First-principles data

Within DFT (PBEsol), CoFeLi2O4 [R-3m, no. 166] is found to have a maximum local spin moment of 0.869 μ_B.
HfSe4Sn [Cm, no. 8] was studied in MACE-MPA-0+D3(BJ) (machine-learned potential), where its atomic volume equals 25.5 Å³ per atom.
A thin film exposing the (10-11) face of lithium metaniobate (LiNbO3) (roughly 9 Å in thickness, outermost O sites occupied by Se) was studied in r2SCAN meta-GGA, where its ionization potential (IP) equals 6.95 eV.
Within DFT (PBE), the (100) surface of ordered Zr0.4Ti0.6N [C2/m, no. 12] (d_slab = 4.5 Å) is found to have a work function φ of 3.71 eV.
Within DFT (PBEsol), Sc7Cl10 [C2/m] is found to have a unit-cell parameter a of 18.78 Å, a unit cell dimension b of 3.496 Å and a lattice parameter c of 12.20 Å. As measured, Sc7Cl10 (C2/m) has a = 18.62, b = 3.537, c = 12.25 Å (single crystal, single-crystal X-ray diffraction, on the paper's own axes).
Within DFT-LDA, the (010) surface of ordered Hg0.4Zn0.6Se0.2Te0.8 [Imm2, no. 44] (d_slab = 4.3 Å) is found to have a mean NN distance of 2.551 Å, a geometric slab thickness excluding atomic radii of 3.059 Å and a minimum interatomic distance of 2.450 Å.
A 2D sheet of ordered Sn0.5Si0.5SSe was studied in DFT (PBE) (remark: doubtful), where its ionization potential (IP) equals 6.04 eV.
Al6AsP2Sb3 [Cm, no. 8] was studied in PET-OMAD-S (machine-learned potential), where its K_0 equals 62 GPa.
Within DFT (PBEsol), ordered In0.6Al0.4As0.2Sb0.8 [R3m, no. 160] is found to have a unit-cell parameter a of 4.443 Å, a lattice parameter c of 54.59 Å, a density of 5.127 g/cm^3, a mean NN distance of 2.693 Å and a minimum interatomic distance of 2.638 Å.
Within r2SCAN meta-GGA, an O substitutional on P (site 2 of 4) in Al3AsB2P4 [R3m, no. 160] (1 in every 16 substituted) (remark: doubtful) is found to have a substitution energy E_sub of -2.54 eV.
A 2D sheet of boron monophosphide (BP) [P63/mmc, no. 194] (2L) was studied in rev-vdW-DF2, where its computed VBM–CBM gap equals 0.43 eV. In the lab, bulk BP (zinc blende, F-43m) shows a band gap of 2.0 eV.
Within DFT (PBEsol), the (10-10) surface of C3Hf2Zr [P-3m1, no. 164] (d_slab = 11.3 Å) is found to have a work function φ of 3.87 eV.
Within DFT (PBEsol), the (010) surface of ordered Na0.5Li0.5AlO2 [C2/m, no. 12] (d_slab = 7.1 Å) is found to have a specific surface energy of 1.81 J/m2.
The (11-20) surface of Cl2ITl3 [P-6m2, no. 187] (d_slab = 9.2 Å) was studied in DFT-LDA, where its CBM depth below vacuum equals 3.16 eV.
Within DFT (PBE), a Ge substitutional on Al (4-fold site) in magnesium thioaluminate (MgAl2S4) [Pnma, no. 62] (1 in every 8 substituted) (remark: doubtful: it includes the strain energy of another functional's geometry) is found to have a substitution energy E_sub of 2.97 eV.
HfZrPt2Ge2 [P-4m2] was studied in r2SCAN meta-GGA (remark: doubtful: it includes the strain energy of another functional's geometry), where its mixing enthalpy with respect to F-43m ZrPtGe and F-43m HfPtGe equals -0.305 meV per atom.
Within PBE+D3(BJ), a neutral single vacancy in elemental silicon-II (32-atom supercell, elemental reference states) (remark: doubtful: it includes the strain energy of another functional's geometry) is found to have a ΔE_f of 1.43 eV. Experimentally, Si (Fd-3m) has a vacancy formation energy of 3.6 eV (EPR).
The (110) surface of C49 zirconium disilicide (d_slab = 7.1 Å) was studied in DFT (PBEsol), where its specific surface energy equals 2.08 J/m2.
Within DFT (PBEsol), a neutral Sb vacancy defect in FeO3Sb [R3c, no. 161] (30-atom supercell) (remark: doubtful) is found to have a total spin magnetic moment of the cell of 0.385 μ_B and a maximum local spin moment of 3.761 μ_B.
Within DFT-LDA, the (010) surface of monoclinic NaOH [P21/m] (10.1 Å film) is found to have a computed VBM–CBM gap of 2.56 eV.
The (001) surface of rocksalt silver monochloride (d_slab = 16.8 Å) was studied in DFT (PBE), where its ionization potential (IP) equals 5.55 eV. In experiments on AgCl (Fm-3m), the ionisation energy is 6 eV (photoemission threshold).
Within PBE+D3(BJ), a neutral W vacancy defect in NbSSe3W [P3m1, no. 156] (24-atom supercell) is found to have a N(E) within ~0.4 eV of E_F of 0.690 states/eV per atom.
Within AM05, the (11-20) surface of MoNaOS [R3m, no. 160] (d_slab = 6.1 Å) is found to have an ionization potential (IP) of 2.80 eV.
AgAlF5K [Pmmm, no. 47] was studied in r2SCAN meta-GGA (remark: doubtful: it includes the strain energy of another functional's geometry), where its E_f equals -2.97 eV per atom.
Within DFT (PBEsol), ordered In0.4Ga0.4Al0.2As [Cm, no. 8] (remark: doubtful: the gap is so narrow that the bands may be inverted) is found to have an average electron effective mass of 0.02 m_e.
Within vdW-DF-C09, the (110) surface of CoFe2Ni [P4/mmm, no. 123] (d_slab = 5.1 Å) (remark: doubtful: it includes the strain energy of another functional's geometry) is found to have a specific surface energy of 3.29 J/m2.
Within DFT (PBE), the (110) surface of B1 strontium monotelluride (d_slab = 9.4 Å) is found to have an ionization potential (IP) of 3.73 eV.
Within DFT (PBE), a (111) film of Sc3In (about 8 Å thick, with Mg for the outermost In) is found to have a N(E) within ~0.2 eV of E_F of 1.740 states/eV per atom.
The (10-10) surface of beta-copper monoiodide [P63mc, no. 186] (d_slab = 3.6 Å) was studied in DFT (PBEsol), where its mean NN distance equals 2.503 Å, its geometric slab thickness excluding atomic radii equals 1.730 Å and its minimum interatomic distance equals 2.503 Å.
Within PBE+D3(BJ), Ga2GeO7Si [Cm, no. 8] is found to have a computed VBM–CBM gap of 2.50 eV.
Mg3SeTe5Zn3 [P31m, no. 157] was studied in AM05, where its E_f equals -0.56 eV per atom.
ordered In0.5Al0.25Ga0.25S0.5Se0.5 [Pm, no. 6] was studied in MACE-MPA-0+D3(BJ) (machine-learned potential), where its E_f equals -0.63 eV per atom.